Formula  Space group  Case  Functional  Remark  Result  lab value
WZnS4  P2/c  -  rVV10  -  shear modulus (Hill average) 19.20 GPa; Young's modulus (Hill average) 49.37 GPa; highest zone-centre vibration of the computed cell 432.7 cm⁻¹; Poisson's ratio (Hill average) 0.286  -
iridarsenite (IrAs2)  -  -  r2SCAN  -  volume 17.7 Å³/atom  volume 17.34 Å³/atom (diffraction)
ThBaRb2Se4  P2/m  -  PET-OMat-S (machine-learned potential)  -  shear modulus (Hill average) 15.72 GPa; Young's modulus (Hill average) 39.58 GPa; Poisson's ratio (Hill average) 0.259; longitudinal speed of sound in a polycrystal 3.152 km/s; transverse speed of sound in a polycrystal 1.798 km/s; elastic Debye temperature 179.3 K  -
C11b PdTi2  -  -  r2SCAN+D3(BJ)  -  volume 15.6 Å³/atom  volume 16.00 Å³/atom (diffraction)
Sr3SSe2  P-3m1  at 2 GPa  r2SCAN+D3(BJ)  without LO-TO splitting  highest zone-center phonon 250 cm-1  -
PdHfGe  Pnma  -  LDA  -  calculated band gap 0.00 eV  -
Sn4SiGe5  Imm2  -3% biaxial strain in the (010) plane, other dimensions held  PBEsol  without LO-TO splitting  highest zone-center phonon 370 cm-1  -
CuIr3Sr2  R-3m  -  SG4  -  volume 18.4 Å³/atom  -
LiAgGeO3  P212121  -  optPBE-vdW  -  volume 12.9 Å³/atom  -
LiNi7  Fm-3m  on the lattice of PtNi7  PBEsol+DMFT  -  largest lasting moment of a d shell in the paramagnet 0.355 μB; largest instantaneous moment of a d shell 1.036 μB; mass enhancement of the quasiparticles 2.512  -
ordered Mg0.75Cd0.25O  C2/m  -  PBEsol  -  electron effective mass 0.28 m_e  -
AgInSe2  P3m1  -  MACE-MPA-0 (machine-learned potential)  -  volume 29.3 Å³/atom  AgInSe2 (I-42d): volume 27.27 Å³/atom (diffraction)
In2Zn2CdO6  R3m  +3% biaxial strain in the (11-20) plane, other dimensions held  HSE06  -  lowest optical phonon at the zone centre (negative if imaginary) 48.85 cm⁻¹  -
AlCo3Ti2  P4/mmm  -  PBEsol  without LO-TO splitting  highest zone-center phonon 366 cm-1  -
YCO3F  P-62m  -  LDA  doubtful: it includes the strain energy of another functional's geometry  formation energy -2.99 eV/atom  -
TiZrW2Si2  I4mm  -  MACE-MPA-0 (machine-learned potential)  -  formation energy -0.49 eV/atom  -
Sn3AgAu4  Pmm2  -  rSCAN  -  calculated band gap 0.00 eV  -
Cu4TiAgPt4  Pmmm  -  r2SCAN  -  density of states within about 0.4 eV of the Fermi level 0.490 states/eV per atom; highest zone-centre vibration of the computed cell 263.7 cm⁻¹; energy of mixing from Pt4AgCu5 and Pt4AgTi5 in the Pmmm structure -118.6 meV/atom  -
B2 AlRh  Pm-3m  -2% biaxial strain in the (111) plane  optPBE-vdW  without LO-TO splitting  highest zone-center phonon 301 cm-1  -
Al3GaN2P2  P3m1  -  HSE06  -  formation energy -0.57 eV/atom  -
SnCo4Ag  F-43m  -  PBEsol  -  volume 13.1 Å³/atom  -
Zn4SeS2Te  I-4  -  r2SCAN  -  electron effective mass 0.16 m_e  -
SnAuRuTi  I-4m2  -  PBEsol  without LO-TO splitting  highest zone-center phonon 242 cm-1  -
B2NP  P-4m2  -  vdW-DF2  -  lowest optical phonon at the zone centre (negative if imaginary) 256.5 cm⁻¹  -
AlNiCuHf  P6_3mc  -  r2SCAN  -  volume 14.6 Å³/atom  -
PbSnScLiO6  R3  -  r2SCAN+rVV10  -  volume 11.9 Å³/atom  -
BiCaS2Cl  C2/m  -  r2SCAN  -  calculated smallest direct gap 2.564 eV  -
PdV5  P4/mmm  on the lattice of Ti5Pd  HSE06  -  density of states within about 0.2 eV of the Fermi level 0.683 states/eV per atom  -
W3Ti2  R-3m  +3% biaxial strain in the (0001) plane, other dimensions held  r2SCAN  without LO-TO splitting  highest zone-center phonon 255 cm-1  -
half-Heusler CuMgBi  F-43m  at 3 GPa  HISS  -  density of states within about 0.2 eV of the Fermi level 0.111 states/eV per atom  -
NbHf2Si  P4/mmm  on the lattice of Hf2NbGa  LDA  -  density of states within about 0.2 eV of the Fermi level 0.727 states/eV per atom; mean Fermi velocity 3.517 10⁵ m/s  -
HfO2  P42/nmc  at 7.5 GPa  LDA  -  calculated smallest direct gap 4.643 eV  HfO2 (phase not stated) at ambient pressure: smallest direct gap 5.9 eV